DFT results

PET-MAD-S 1.6 (machine-learned potential) gives alpha2-Ti3Al (+2.4% shear strain between [0001] and [1-100]) (remark: without LO-TO splitting) a highest optical phonon frequency at Γ of 310 cm-1.

In experiments on CaO (Fm-3m) at ambient pressure, the volume is 13.94 Å³/atom (298 K, diffraction). rigid-ion Morse (force field) gives rock-salt CaO (space group Fm-3m) (at 12 GPa) an atomic volume of 12.6 A^3/atom.